Simulation summary

Formula, Space group, System, lab value, Method, Remark, Result
B27 TiSi, -, +3.6% shear strain between [001] and [100], "unstrained TiSi (Pnma): band gap = 0 eV (metallic, no gap)", HSE06 hybrid DFT, -, theoretical band gap 0.0 eV
C8H4As2, P21/c, at 4 GPa, -, rVV10, doubtful: the cell isn't fully relaxed, theoretical smallest direct gap 0.707 eV
MnS2, P-3m1, -, MnS2 (Pa-3): volume = 18.76 Å³/atom (diffraction), vdW-DF-cx, -, volume 17 Å³/atom
MnCo2Pt9, P4/mmm, -, -, HSE03, -, density of states within about 0.4 eV of the Fermi level 0.597 states/eV per atom; spin polarisation near the Fermi level -3.93 %; largest spin moment on one atom 4.337 μB
AgRu, R-3m, -, -, MS2, -, energy of formation 0.6 eV/atom
Pd9AgBi2, P4/mmm, at 8 GPa, -, vdW-DF-C09, -, density of states within about 0.4 eV of the Fermi level 0.620 states/eV per atom
Ni6CuAgAl4, I4/mmm, -, -, HSEsol, -, theoretical band gap 0.0 eV
AlB3N4, Amm2, -, -, MS1, -, hole mass (harmonic mean over directions) 1.223 m_e
C2H3N, P21/c, at 6 GPa, "C2H3N (P21/c) at ambient pressure: highest zone-centre phonon = 3000 cm⁻¹ (81 K, infrared transmission)", DFT-LDA, without LO-TO splitting, top optical phonon 3029 cm-1
D022 TaPd3, I4/mmm, +1.6% uniaxial strain along [100], "unstrained TaPd3 (I4/mmm): a = 3.88, c = 7.978 Å (diffraction)", r2SCAN meta-GGA, -, lattice constant c 7.985 Å; density 13.57 g/cm³; mean distance to the nearest neighbour 2.769 Å; shortest distance from Ta to its first shell of neighbours 2.769 Å; longest distance from Ta to its first shell of neighbours 2.819 Å; mean transverse strain -0.604 %
h-BN, P63/mmc, -3.6% uniaxial strain along [1-100], -, rev-vdW-DF2, -, "energy relative to the unstrained cell 31.79 meV/atom; uniaxial stress, positive in tension -31.86 GPa"
NbSnTe4, -, sheet, -, DFT (PBEsol), -, energy of formation -0.1 eV/atom
Hf3Zr3PtSb2, P-62m, -1% biaxial strain in the (0001) plane, -, r2SCAN meta-GGA, -, volume 21 Å³/atom
WSSe, P3m1, -, -, HSE06+D3, doubtful, hole mass (harmonic mean over directions) 0.803 m_e
AgNa2Cl3, P-3m1, on the lattice of KNa2Cl3, -, PET-OMAD-S (machine-learned potential), -, elastic constant C11 24.30 GPa; elastic constant C12 13.88 GPa; elastic constant C13 6.51 GPa; elastic constant C33 28.88 GPa; elastic constant C44 2.19 GPa
Cd2SSe, Pmmn, -, -, DFT-LDA, doubtful, density of states within about 0.2 eV of the Fermi level 0.265 states/eV per atom